Computed values

With GGA-PBE, we obtain for a 2D sheet of arsenic(III) sulfide (As2S3) a computed E_gap of 2.3 eV. With PBE0@PBE, we obtain for ordered In0.5Ga0.5P (Pmn21) a computed E_gap of 2.5 eV. As measured, In0.5Ga0.5P (alloy, F-43m) has a band gap of 1.9 eV (295 K). With DFT-LDA, we obtain for the (001) facet of barium carbonate (BaCO3) (Pnma) (film 4.4 angstroms in thickness) a computed E_gap of 3.7 eV. Calculations on WSiGe(0001) surface (P3212) (film 4.5 angstroms in thickness) with GGA-PBEsol yield a computed E_gap of 0.0 eV. Calculations on HfSiO4 (Ima2) with GGA-PBEsol yield a computed E_gap of 4.5 eV. In the lab, HfSiO4 (amorphous) shows a band gap of 6.0 eV. With r2SCAN+D3(BJ), we obtain for GaAlO3 (R3m) a computed E_gap of 2.5 eV. Experiment gives GaAlO3 (alloy, R-3c) a band gap of 6.45 eV (film, XPS energy-loss onset). With HSE06@PBE, we obtain for the (010) surface of GaAlN2 (Pmc21) (16.5 Å film) a computed E_gap of 3.4 eV. Calculations on Sc3InGa2N6 (Cm) with HSE yield a computed E_gap of 2.4 eV. With DFT-LDA, we obtain for the (11-20) facet of lithium bismuthate (LiBiO3) (R-3c) (film 10.8 angstroms in thickness) a computed E_gap of 0.2 eV. When bulk LiBiO3 (Pccn) is measured, the optical gap is 1.7 eV (diffuse reflectance). Calculations on MgZnGeO4 (Imma) with GGA-PBEsol yield a computed E_gap of 1.8 eV. With GGA-PBEsol, we obtain for Cr3NiSb4(10-10) surface (P-3m1) (film 3.4 angstroms in thickness) a computed E_gap of 0.0 eV. With PBE+SOC, we obtain for ordered Ta0.5Nb0.5C (P4/mmm) a computed E_gap of 0.0 eV. With PBE0@PBE, we obtain for ordered CdTe0.5Se0.5 (R3m) a computed E_gap of 1.7 eV. Calculations on ferroelectric lithium tantalate with HSE yield a computed E_gap of 5.2 eV. Experiment gives LiTaO3 (R3c) a band gap of 4.7 eV. With GGA-PBEsol, we obtain for the (11-20) surface of γ-MoC (P-6m2) (8.8 Å film) a computed E_gap of 0.0 eV. In experiments on bulk MoC (phase not stated), the band gap is 0 eV (a metal, no gap). With HSE03, we obtain for cubic boron arsenide (F-43m) a computed E_gap of 1.7 eV. Measurements on BAs (F-43m) find a band gap of 1.82 eV (zincblende). Calculations on a (110) slab of sodium chloride (NaCl) (≈8-Å-thick layer) with LAK yield a computed E_gap of 5.1 eV. Calculations on Zr3TiO8 (I-42m) with GGA-PBEsol yield a computed E_gap of 3.4 eV. Calculations on fcc Ir (Fm-3m) with PW91 yield a computed E_gap of 0.0 eV. When Ir (Fm-3m) is measured, the band gap is 0 eV (a metal, no gap). With HSE06@PBE, we obtain for ordered SrHf0.5Zr0.5O3(100) surface (I4/m) (film 8.6 angstroms in thickness) a computed E_gap of 5.3 eV. Calculations on TaW2Mo2(100) surface (C2/m) (film 12.9 angstroms in thickness) with GGA-PBEsol yield a computed E_gap of 0.0 eV. With AM05, we obtain for the (10-10) facet of platinum ditelluride (PtTe2) (P-3m1) (film 14.0 angstroms in thickness) a computed E_gap of 0.0 eV. In the lab, PtTe2 (layered 1T, P-3m1) shows a band gap of 0.5 eV (monolayer, scanning tunneling spectroscopy). With DFT-LDA, we obtain for Li2ScBiS4(010) surface (C2/m) (film 3.8 angstroms in thickness) a computed E_gap of 2.7 eV. Calculations on lithium zinc phosphide (LiZnP) (F-43m) with GGA-PBE yield a computed E_gap of 1.3 eV. In the lab, LiZnP (F-43m) shows a band gap of 2.04 eV (half-Heusler).